First-principles data

AuAsO2 (R-3m) / PET-OMAD-S (machine-learned potential) / mean atomic volume 14.3 Å^3/atom
CrCdSTe (P3m1), in the CrMnSTe lattice / GGA-PBEsol / N(E) within ~0.2 eV of EF 0.471 states/eV per atom / mean magnitude of the group velocity on the Fermi surface 2.082 10⁵ m/s / spin polarisation in the vicinity of the Fermi level 29.48 % / max. atomic spin moment ms 2.162 Bohr magnetons
InGaSb2 (P3m1) / r²SCANh / calculated bandgap energy 0.18 eV [experiment: Ga0.5In0.5Sb (alloy, F-43m): band gap 0.34 eV]
Rb2PdCl4 (P4/mmm), +0.8% biaxial strain in the (001) plane / GGA-PBE / ΔE vs. the undeformed cell -0.087 meV/atom / average in-plane stress (tensile positive) 0.167 GPa
CsCNS (Pnma), -1% equibiaxial strain in (001) / GGA-PBEsol / ΔE vs. the undeformed cell 0.440 meV/atom / average in-plane stress (tensile positive) -0.221 GPa
tetragonal perovskite SrSnO3 / PET-OMat-S (machine-learned potential) / mean atomic volume 13.8 Å^3/atom [experiment: SrSnO3 (Pnma): volume 13.13 Å³/atom (diffraction)]
GeSb2SeTe3 (R3m), -1.2% uniaxial strain along [0001] / GGA-PBEsol (remark: doubtful) / N(E) within ~0.2 eV of EF 0.287 states/eV per atom
CdSO4 (F-43m), at 1.5 GPa / DFT-LDA / me* 0.56 m₀
HgMn2SSe2 (Imm2) / GGA-PBE / mean atomic volume 26.1 Å^3/atom
Pb4Te3Se (P-43m) / DFT-LDA / D_calc 6.178 g/cm^3 / mean nearest-neighbor separation 2.975 Å / unit cell dimension a 7.026 Å / average nearest-neighbor distance at the 4-coordinate Pb site 3.044 Å
Al6N5As (R32), at 4.5 GPa / rev-vdW-DF2 / mean atomic volume 12.8 Å^3/atom
ordered CaZr0.5Ti0.5O3 (Amm2) / rigid-ion Morse (force field) (remark: doubtful: it relaxed to a cell whose proportions differ from the given one's by over 8%; without LO-TO splitting) / ω_max(Γ) 1024 cm-1
Cs2AlGaS4 (C2), +1.2% biaxial strain in the (001) plane / GW (G0W0@PBEsol) / calculated Eg (direct) 4.933 eV
BaTe2 (I4/mcm), (001) biaxial strain, ε∥ = +2%, ε⊥ = 0 / r²SCAN / mh* (harmonic average over directions) 0.434 m₀ / ΔE vs. the undeformed cell 7.081 meV/atom / average in-plane stress (tensile positive) 1.450 GPa
Hf4Al2CN (P-3m1), +1.5% biaxial strain in the (0001) plane / PET-MAD-S 1.6 (machine-learned potential) / ΔE vs. the undeformed cell 6.782 meV/atom / average in-plane stress (tensile positive) 4.421 GPa
CrReO6 (P4mm) / LDA+U / calculated bandgap energy 0.00 eV